According to DFT-PBEsol, tetragonal Ba₂ZrPbO₆ (P4/mmm, No. 123) ((001) in-plane biaxial strain of +1.2%) has a lattice constant a of 4.283 Å, a lattice constant c of 8.366 Å, a density of 7.241 g/cm³, a mean distance to the nearest neighbour of 2.280 Å, a shortest distance from Pb to its first shell of neighbours of 2.139 Å and a longest distance from Pb to its first shell of neighbours of 2.141 Å.
At the PET-MAD-S 1.6 (machine-learned potential) level, Al2Cu (P-3m1) (+0.5% uniaxial strain along [1-100]) (remark: without LO-TO splitting) shows a highest zone-center phonon of 350 cm⁻¹.
According to DFT (r2SCAN), LuTaPtZn (P4mm) has a density of states within about 0.2 eV of the Fermi level of 0.637 states/eV per atom and a mean Fermi velocity of 4.004 10⁵ m/s.
At the PBE+D3(BJ) level, a sheet of In6Se5S (+2% uniaxial strain along a shortest lattice vector) shows a hole mass (harmonic mean over directions) of 7.688 m_e.
At the DFT-PBEsol level, orthorhombic CuZr (Cmcm, No. 63) (uniaxial strain ε = +1% along [001]) shows a calculated band gap of 0.00 eV.
At the AM05 level, defect chalcopyrite CdGa2S4 (I-4) shows a volume of 22.7 Å³ per atom. When CdGa2S4 (I-4) is measured, the volume is 22.37 Å³/atom (diffraction).
According to DFT-PBE, trigonal TaZr₅C₄Si₂ (P3̄m1, No. 164) has a calculated band gap of 0.00 eV.
According to PET-OMAD-S (machine-learned potential), trigonal HfMo₃N₄ (P3̄m1, No. 164) has an elastic constant C44 of 231.7 GPa, a Poisson's ratio (Hill average) of 0.261, a longitudinal speed of sound in a polycrystal of 7.269 km/s, a transverse speed of sound in a polycrystal of 4.137 km/s and an elastic Debye temperature of 631.0 K.
At the DFT-PBEsol level, tetragonal MnRu₂Al (I4/mmm, No. 139) ((001) in-plane biaxial strain of -1%) shows a density of states within about 0.4 eV of the Fermi level of 0.452 states/eV per atom, a largest spin moment on one atom of 2.391 μB, an energy relative to the unstrained cell of 3.431 meV/atom and a mean in-plane stress, positive in tension of -4.247 GPa.
According to DFT-PBEsol, trigonal InAuPdSn (P3m1, No. 156) has a lattice constant a of 4.191 Å, a lattice constant c of 5.471 Å, a density of 10.71 g/cm³ and a mean distance to the nearest neighbour of 2.733 Å.
At the r2SCAN+rVV10 level, orthorhombic Ta₂O₅ (Pmm2, No. 25) (under biaxial strain of -3% in the (001) plane, other dimensions fixed) shows a hole mass (harmonic mean over directions) of 1.873 m_e.
According to SevenNet-l3i5 (machine-learned potential), KLaZr2O6 (Amm2) has a lowest optical phonon at the zone centre (negative if imaginary) of -34.96 cm⁻¹.
According to DFT (LDA), tetragonal WO₃ (P4/nmm, No. 129) (under biaxial strain of +1.5% in the (001) plane, other dimensions fixed) (remark: doubtful) has an electron effective mass of 0.24 electron masses. In the lab, unstrained WO3 (P21/c) shows an electron mass of 0.9 m_e (298 K, approximate value).
According to DFT-PBEsol, face-centered cubic Cu has a density of states within about 0.2 eV of the Fermi level of 0.298 states/eV per atom, a mean Fermi velocity of 10.94 10⁵ m/s, a shear modulus (Hill average) of 58.50 GPa, a Young's modulus (Hill average) of 157.0 GPa, an elastic constant C11 of 205.4 GPa and an elastic constant C12 of 145.8 GPa. In experiments on Cu (Fm-3m), the shear modulus is 45.5 GPa (polycrystal, 291 K, worked, oscillation method), the Young's modulus is 123 GPa (approximate), the C11 is 168.4 GPa (cubic, single crystal, 298 K) and the C12 is 121.4 GPa (single crystal, 300 K).
According to MACE-MPA-0 (machine-learned potential), Na2OsO4 (P-62m) (-3.6% biaxial strain in the (0001) plane) has an energy relative to the unstrained cell of 13.04 meV/atom and a mean in-plane stress, positive in tension of -4.913 GPa.
At the optB88-vdW level, an isolated sheet of CrTaSe₄ shows a density of states within about 0.2 eV of the Fermi level of 0.347 states/eV per atom, a spin polarisation near the Fermi level of 6.40 % and a largest spin moment on one atom of 2.521 μB.